First-principles data

compound; space group; system; theory; remark; result; experiment
monoclinic Ti3Ni3Al2; Pm, No. 6; uniaxial [001] strain of -1%; GGA-PBEsol; -; "unit-cell edge length a 5.073 Å; unit cell dimension b 4.182 Å; unit cell dimension c 5.248 Å; density ρ 5.866 g/cm3; ⟨dNN⟩ 2.504 Å; minimum distance from Ti to its nearest neighbors 2.493 Å"; -
orthorhombic Ru2IrNi; Pmm2, No. 25; uniaxial [100] strain of +0.5%; GGA-PBEsol; -; computed bandgap 0.00 eV; -
monoclinic Ta2Nb3As5; C2/m, No. 12; -; r²SCAN; -; "unit-cell edge length a 12.61 Å; unit cell dimension b 3.429 Å; unit cell dimension c 9.403 Å; density ρ 8.957 g/cm3; ⟨dNN⟩ 2.596 Å; conventional-cell β 112.2 degrees"; -
monoclinic zinc tungstate; P2/c, No. 13; biaxial ε∥ = +1%, (100) plane; GGA-PBE; doubtful; electron band mass 1.33 m0; -
Ba2TiSnO6; Fm-3m; -; PBEsol+U; -; computed bandgap 2.82 eV; -
WMoN2; P63/mmc; -1.5% biaxial strain in the (0001) plane; vdW-DF-cx; -; computed bandgap 0.00 eV; -
rhombohedral Mg2BiBr; R3m, No. 160; -; DFT-LDA; without LO-TO splitting; maximum zone-center phonon frequency (no LO-TO splitting) 268 cm⁻¹; -
GeSc2Te4; -; freestanding sheet, uniaxial strain of +1.6% parallel to the shortest primitive vector; GGA-PBEsol; -; "⟨dNN⟩ 2.861 Å; thickness between the outermost atoms 10.22 Å; minimum distance from Te to its nearest neighbors 2.810 Å; longest Te bond length in the first coordination shell 3.047 Å; in-plane transverse strain -0.350 %"; -
trigonal Ag3CuSn4; P-3m1, No. 164; -; r²SCAN; -; V/N 22.0 Å³ per atom; -
monoclinic InGaAlP3; Cm, No. 8; uniaxial [010] strain of -3%; GGA-PBE; -; "longest P bond length in the first coordination shell 2.572 Å; average Poisson strain 0.716 %"; -
moganite (SiO2); C2/c; -; Vashishta (force field); -; V/N 12.8 Å³ per atom; volume 12.67 Å³/atom (298 K, diffraction)
rhombohedral NbCu; R-3m, No. 166; -; GGA-PBEsol; -; ΔEf 0.26 eV/atom; -
TaW; Cmmm; -; PET-OMat-S (machine-learned potential); -; compression modulus 236 GPa; -
hexagonal KMnI3; P6_3/mmc, No. 194; -; PW91+U; -; computed bandgap 2.82 eV; -
cubic NaBi2; Fd-3m, No. 227; -; GGA-PBEsol; -; V/N 33.5 Å³ per atom; -
monoclinic SnGeSi2O8; C2, No. 5; +2% (010) biaxial strain, out-of-plane dimension fixed; MACE-MPA-0 (machine-learned potential); -; "energy relative to the unstrained structure 2.111 meV/atom; direction-averaged in-plane stress σip (positive for tension) 1.009 GPa"; -
L12 Pd3Fe; -; -; GGA-PBEsol; -; Debye temperature (elastic) 366.8 K; -
orthorhombic RbLaPdO3; Imm2, No. 44; -; MACE-MPA-0 (machine-learned potential); -; ΔEf -1.94 eV/atom; -
orthorhombic ZrHf2O6; C222, No. 21; -; GGA-PBEsol; -; computed bandgap 4.59 eV; -
tetragonal CoAl3; P4/mmm, No. 123; +2.4% (001) biaxial strain, out-of-plane dimension fixed; PET-OMat-S (machine-learned potential); without LO-TO splitting; maximum zone-center phonon frequency (no LO-TO splitting) 270 cm⁻¹; -
cubic NaPbI3; Pm-3m, No. 221; -; GGA-PBEsol; -; electron band mass 0.16 m0; -
rhombohedral In2Ga2AlSb5; R3m, No. 160; biaxial ε∥ = -0.75%, (0001) plane; HSE03; -; computed bandgap 0.00 eV; -
CdMnS2; P-3m1; -; GGA-PBE; not the ground state; wavenumber of the lowest-lying optical phonon at the Brillouin zone centre (negative if imaginary) 61.22 cm⁻¹; -
tetragonal NiPtAg2Cu4; P4/mmm, No. 123; +2.4% (001) biaxial strain, out-of-plane dimension fixed; GGA-PBEsol; -; "electronic density of states near the Fermi level (within about 0.4 eV) 0.462 states/eV per atom; energy relative to the unstrained structure 15.41 meV/atom; direction-averaged in-plane stress σip (positive for tension) 7.331 GPa"; -